Simulation summary

- hexagonal NbMoSi (space group P-62m): DFT (r2SCAN) density 7.815 g/cm³, mean distance to the nearest neighbour 2.561 Å, lattice constant a 6.920 Å, lattice constant c 3.335 Å, mean distance from the Nb site to its 11 nearest neighbours 2.830 Å
- GaGeP (space group P3m1): DFT (r2SCAN) density 4.539 g/cm³, mean distance to the nearest neighbour 2.368 Å, lattice constant a 3.908 Å, lattice constant c 9.586 Å, mean distance from the Ga site to its 4 nearest neighbours 2.393 Å
- rhombohedral Al5N4 (space group R-3m): r²SCAN+D3(BJ) density 3.907 g/cm³, mean distance to the nearest neighbour 2.020 Å, lattice constant a 2.856 Å, lattice constant c 34.46 Å, mean distance from the Al site to its first shell of neighbours 2.022 Å
- tetragonal RhZr2 (space group I4/mcm): DFT-PBEsol density 8.228 g/cm³, mean distance to the nearest neighbour 2.777 Å, lattice constant a 6.452 Å, lattice constant c 5.534 Å, mean distance from the Zr site to its 15 nearest neighbours 3.204 Å [expt.: a = 6.496, c = 5.605 Å]